DFT results

Calculations on Co2FeNPd in P4/mmm with GGA-PBEsol yield a net magnetic moment of 1.2 μB/atom.
With r2SCAN+D3(BJ)-ATM, we obtain for yttrium pyrogermanate in P4_32_12 (remark: without LO-TO splitting) a highest zone-center phonon frequency of 891 cm-1.
With optB88-vdW, we obtain for Cu2HgO4Si in Pmn2_1 (-1.5% uniaxial strain along [010]) a volume of 12 Å³/atom.
Experiment gives WO3 (P21/c) a band gap of 2.7 eV (n-type). Calculations on WO3 in Pbcn (+2.4% uniaxial strain along [001]) with HSE yield a calculated band gap of 2.9 eV.
Calculations on Al2Co3Cu in P3m1 (at 3 GPa) with PBEsol+DMFT yield a largest lasting moment of a d shell in the paramagnet of 0.531 μB, a largest instantaneous moment of a d shell of 1.508 μB and a mass enhancement of the quasiparticles of 1.804.
In the lab, Ga2S3 (Cc) shows a volume of 21.34 Å³/atom (294 K, diffraction). Calculations on hexagonal gallium(III) sulfide with HSE yield a volume of 22 Å³/atom.
Calculations on Hf3Si2 in P4/mbm with N12 yield a volume of 18 Å³/atom.
When unstrained HgSe (F-43m) is measured, the refractive index is 3.46 (at 589 nm). With rev-vdW-DF2, we obtain for cinnabar-type mercury selenide (+3.6% shear strain between [11-20] and [1-100]) an onset of strong absorption (10 per μm) of 1.735 eV, a reflectance at 589 nm of 48.97 %, a refractive index at 589 nm of 4.873, an extinction coefficient at 589 nm of 1.925, a refractive index at 193 nm of 1.190 and an extinction coefficient at 193 nm of 1.519.
Calculations on V5S4Se6 in P3m1 (-3.6% uniaxial strain along [1-100]) with r2SCAN+D3(BJ) yield a volume of 18 Å³/atom.
Calculations on CMoSi2WY2 in Cm (+2% uniaxial strain along [001]) with r²SCAN yield a volume of 18 Å³/atom.
Calculations on NaSSeY in R3m (+3% shear strain between [0001] and [1-100]) with DFT-LDA yield a median energy of the optical transitions of 5.376 eV.
With MACE-MPA-0 (machine-learned potential), we obtain for AsLaSbY in R3m a bulk modulus of 60 GPa.
With r²SCAN, we obtain for BiPd2 in Cmc2_1 a formation energy of -0.2 eV/atom.
With r2SCAN-L, we obtain for PtTa5 in C2/m a density of states within about 0.2 eV of the Fermi level of 0.654 states/eV per atom.
Calculations on Al2BaO6Sn in P4/mmm with r²SCAN yield a volume of 11 Å³/atom.
Calculations on MoNb2Ni in P4/mmm with OFR2 yield a density of states within about 0.2 eV of the Fermi level of 0.969 states/eV per atom and a mean Fermi velocity of 3.169 10⁵ m/s.